DFT results

Zr3Ag5, film with its surfaces parallel to the (110) planes, ca. 7 Å thick, outermost silver exchanged for zinc / DFT (PBEsol) / density of states within about 0.2 eV of the Fermi level 0.841 states/eV per atom
L12 TiPd3, Ti-site Pt (PtTi), site fraction 1/8 / DFT (r2SCAN) / substitution energy 2.14 eV
tetragonal SrPtGa3 in I4mm, Pt-site Au (AuPt), site fraction 1/5 / hybrid DFT (HSE06) / substitution energy 0.94 eV
SrMg2Ag, (001) film, about 13 Å thick, with Zn for the outermost Mg / DFT (PBEsol) / work function 3.54 eV
orthorhombic BaCuSn2 in Cmcm, (001) surface plane, 9.2 Å thick / DFT (PBEsol) / work function 3.71 eV
tetragonal LaNiGeN in P4/nmm, neutral La vacancy (VLa), relative to the pure elements, supercell of 32 atoms / DFT (PBEsol) / formation energy 4.93 eV
B2NP in Pmc21, (110) surface, 7.5 Å film / DFT (r2SCAN) / surface energy 0.47 J/m2
beta-copper pyrovanadate / AM05 (remark: not the ground state; doubtful: it includes the strain energy of another functional's geometry) / formation energy -1.72 eV/atom
monoclinic Hg3STe2 in C2 / DFT (PBEsol) (remark: doubtful) / mean electronic relative permittivity 14.44 / long-wavelength refractive index (mean over directions) 3.800
tetragonal YB4 (yttrium tetraboride) in P4/mbm, Y-site Bi (BiY), site fraction 1/8 / PET-OMat-S (machine-learned potential) / substitution energy 5.48 eV
orthorhombic HfCrSi in Pnma, (010) surface plane, 6.8 Å thick / r2SCAN+rVV10 (remark: doubtful: it includes the strain energy of another functional's geometry) / surface energy 2.87 J/m2
PdAg3, film with its surfaces parallel to the (100) planes, approximately 12 Å in thickness, {0001}-oriented in the parent hexagonal frame, zinc in place of the outermost silver / DFT (PBEsol) / work function 4.62 eV
cubic CuGaGe in F-43m, (110) surface plane, 6.1 Å thick / PET-MAD-S 1.6 (machine-learned potential) / surface energy 0.90 J/m2
trigonal MnCo3Ga2 in P-3m1, neutral Ga-on-Mn antisite defect (GaMn), relative to the pure elements, supercell of 36 atoms / DFT (PBEsol) / formation energy -0.31 eV
trigonal Hg3Zn5S3Se5 in P3m1 / hybrid DFT (HSE06) / lattice constant a 4.078 Å / lattice constant c 26.86 Å
BaBe2N2 in I4/mcm, neutral N interstitial, 30-atom cell / mBJ / net spin moment of the cell 1 μB / largest spin moment on one atom 0.320 μB
cubic Ni3Ga7 in Im-3m / DFT (PBEsol) / density of states within about 0.4 eV of the Fermi level 0.261 states/eV per atom
cubic MnCu3Te4 in P-43m / N12 / density of states within about 0.4 eV of the Fermi level 0.524 states/eV per atom / spin polarisation near the Fermi level 40.51 % / largest spin moment on one atom 2.623 μB / magnetocrystalline anisotropy (positive for an easy axis) 0.000 meV/atom / magnetocrystalline anisotropy per volume (positive for an easy axis) 0.000 MJ/m³ / orbital moment of the most magnetic element 0.114 μB
orthorhombic UAu2Al2 in Cmme, (110) surface plane, 4.3 Å thick / DFT (PBEsol) (remark: not the ground state) / surface energy 1.40 J/m2
orthorhombic Y2CoIn8 in Cmmm, Y-site Lu (LuY), site fraction 1/6 / PET-OMat-S (machine-learned potential) / substitution energy 0.41 eV
rhombohedral PtSe2 (platinum diselenide) in R-3m / rVV10 / volume 22.6 Å³/atom; vs expt.: PtSe2 (P-3m1): volume 20.18 Å³/atom (diffraction)
monoclinic GeBiSbTe4 in P21/m / r2SCAN+rVV10 / hole mass (harmonic mean over directions) 0.126 m_e / energy of mixing from GeBi2Te4 and GeSb2Te4 in the R-3m structure 0.068 meV/atom
tetragonal Ag6SiSO8 in I41/amd, Ag-site Hg (HgAg) (5-fold site), site fraction 1/12 / DFT (r2SCAN) / substitution energy 0.32 eV
rhombohedral Zr2TiVC4 in R3m, (11-20) surface plane, 7.9 Å thick / DFT (LDA) / density of states within about 0.2 eV of the Fermi level 0.362 states/eV per atom